crystal & symmetry & system & functional & remark & mean atomic volume [Å3/atom] & experimental value \\
\hline
rhombohedral graphite (carbon) & #166 & - & r2SCAN+rVV10 & - & 8.7 & volume = 8.74 Å³/atom (diffraction) \\
SnHfO₄ & #115 & - & LDA & - & 10.9 & - \\
Cu2In2S3Se & C2 & +1% uniaxial strain along [010] & PET-OMAD-S+D3(BJ) (machine-learned potential) & - & 20.9 & - \\
NiCo₂Si₆ & #164 & at 8 GPa & GFN1-xTB (tight binding) & - & 13.3 & - \\
Cu₂Co & #225 & - & TPSS & - & 13.8 & - \\
MoGeSi & #63 & ε_biax = +2% in the (010) plane & PBE & - & 14.9 & - \\
Ni₆Pd₃PtMn₂ & #25 & - & PBE & - & 12.9 & - \\
Ga₃Y & #221 & - & PBEsol & - & 18.6 & - \\
TaSiC2 & Pm & - & LDA & - & 11.8 & - \\
Al₄GaSb₅ & #160 & - & PET-OMat-S (machine-learned potential) & - & 30.2 & - \\
titanium(IV) oxide-II & #60 & - & r2SCAN & - & 10.3 & TiO2 (P42/mnm): volume = 10.39 Å³/atom (diffraction) \\
PtSrAs & #194 & -3.6% axial strain in the [11̄00] direction & WC & - & 23.2 & - \\
Hg₂Cd₂STe₃ & #6 & ε_biax = -1.2% in the (100) plane & PBEsol & - & 31.8 & - \\
tungstenite (tungsten(IV) sulfide) & #194 & - & GFN1-xTB (tight binding) & doubtful: it relaxed to a cell whose proportions differ from the given one's by over 8% & 17.1 & volume = 17.68 Å³/atom (diffraction) \\
W2S3Se & Cm & - & GFN1-xTB (tight binding) & - & 17.3 & - \\
AlBi₂ScO₆ & #148 & - & PBEsol & - & 12.1 & - \\
Al₃CrO₆ & #146 & - & PBE & - & 9.1 & - \\
Li₂MnF₆ (lithium hexafluoromanganate(IV)) & #163 & - & PBEsol & - & 10.4 & Li2MnF6 (P-3m1): volume = 10.44 Å³/atom (diffraction) \\
Ni₄Pt₄Ge₃Si₅ & #6 & +2.4% axial strain in the [010] direction & PET-OMat-S (machine-learned potential) & - & 14.4 & - \\
Zn₅Mg₂O₇ & #160 & - & rigid-ion Morse (force field) & - & 11.8 & - \\
Pb₇Si₃ & #160 & - & PBEsol & - & 33.2 & - \\
TiZrSr₂O₆ & #87 & - & SevenNet-0 (machine-learned potential) & - & 13.3 & - \\
ZrHfBa₂O₆ & #123 & -1.5% axial strain in the [110] direction & PBEsol & - & 14.3 & - \\
Cu₅Pd & #12 & ε_biax = +1.6% in the (010) plane & MEAM (force field) & - & 12.3 & - \\